hexagonal HfRhGe (P-62m), +2% uniaxial strain along [0001] by PBE => atomic volume 16.8 Å^3/atom
Na2H6SnO6, nanosheet by r2SCAN => ionization potential 6.34 eV
orthorhombic GeSi11 (Pmm2) by GFN1-xTB (tight binding) => polycrystalline longitudinal sound velocity 7.770 km/s, aggregate shear-wave velocity VS 4.375 km/s, Debye characteristic temperature from elastic data 515.9 K
tetragonal boron antimonide (I4/mmm) by PBE => bulk elastic modulus 105 GPa
rhombohedral Bi8Te9 (R-3m), +0.75% biaxial strain in the (0001) plane by PBE+D4 => atomic volume 34.4 Å^3/atom [experiment: unstrained Bi8Te9 (R-3m): volume 34.02 Å³/atom (diffraction)]
orthorhombic NbMoSi4 (Cmmm) by RPBE => mean density of states in a window of roughly ±0.2 eV centred on EF 0.291 states/eV per atom
hexagonal PdCo3 (P-6m2) by PET-OMat-S (machine-learned potential) => E_f 0.06 eV atom⁻¹
GeAlAsSe (P4/mmm) by PBEsol => E_f -0.25 eV atom⁻¹
AgGaS2 (P-6m2) by LDA => theoretical energy gap 0.00 eV [experiment: AgGaS2 (chalcopyrite, I-42d): band gap 2.7 eV (298 K)]
rhombohedral gallium monophosphide (R-3m) by SCAN (remark: doubtful: it includes the strain energy of another functional's geometry) => energy difference ΔE with respect to the zincblende phase 139.8 meV atom⁻¹
hexagonal BaAlBO3F2 (P-62c), +1.5% uniaxial strain along [0001] by r2SCAN => lattice parameter a 4.876 Å, cell parameter along the c axis 9.486 Å, density ρ 4.439 g/cc, avg. NN distance rNN 1.730 Å, shortest O nearest-neighbour distance 1.374 Å, distance from oxygen to the furthest atom in its first coordination sphere 1.374 Å [experiment: unstrained BaAlBO3F2 (P-62c): a = 4.888, c = 9.403 Å (single crystal, 296 K, single-crystal X-ray diffraction)]
Sn2SSe (Pmm2), on the lattice of Pb2SSe by LDA (remark: doubtful: the k-points may have missed a band edge, or a crossing of bands) => theoretical energy gap 0.29 eV
rhombohedral BiAlO3 (R3m), -3% biaxial strain in the (0001) plane by PBEsol => theoretical minimum direct band gap 2.816 eV
rhombohedral W4C3 (R-3m) by PBEsol => density ρ 16.40 g/cc, avg. NN distance rNN 2.128 Å, lattice parameter a 3.015 Å, cell parameter along the c axis 29.76 Å, mean first-shell distance ⟨R⟩ for the W site 2.154 Å
rhombohedral Co3In2Te2 (R-3m), no spin by r2SCAN => theoretical energy gap 0.00 eV
rhombohedral Cd7S5Se2 (R3m) by MACE-MPA-0 (machine-learned potential) => lowest optical phonon frequency at Γ (imaginary shown as negative) 19.46 cm⁻¹
monoclinic ZrGeSi2O8 (C2) by rigid-ion Morse (force field) (remark: without LO-TO splitting) => top zone-centre optical mode 1051 cm⁻¹
trigonal Cs2RbPb3I9 (P-3m1) by PBE => theoretical minimum direct band gap 1.474 eV
rhombohedral ordered Hg0.5Zn0.5Se0.5Te0.5 (R3m) by PBEsol => c44 16.11 GPa, Voigt-Reuss-Hill Poisson ratio ν_VRH 0.343, polycrystalline longitudinal sound velocity 3.204 km/s, aggregate shear-wave velocity VS 1.566 km/s, Debye characteristic temperature from elastic data 171.8 K
rhombohedral ordered Sc0.5In0.5N (R-3m) by revPBE => average electron effective mass 0.73 m0
tetragonal LaYAl2O6 (I-42m), -1.5% biaxial strain in the (001) plane, other dimensions held by r2SCAN => E_strained − E_unstrained 7.749 meV atom⁻¹, average in-plane stress (tensile positive) -7.731 GPa
Y3TlZnP4 (P-43m), -1.6% uniaxial strain along [111] by PBE => atomic volume 30.1 Å^3/atom
B2 AuMg by PBE => atomic volume 18.1 Å^3/atom [experiment: volume 17.48 Å³/atom (diffraction)]
monoclinic ordered Sn0.25Ge0.75O2 (P2), -1% uniaxial strain along [001] by PBEsol+D3(BJ) => theoretical minimum direct band gap 1.687 eV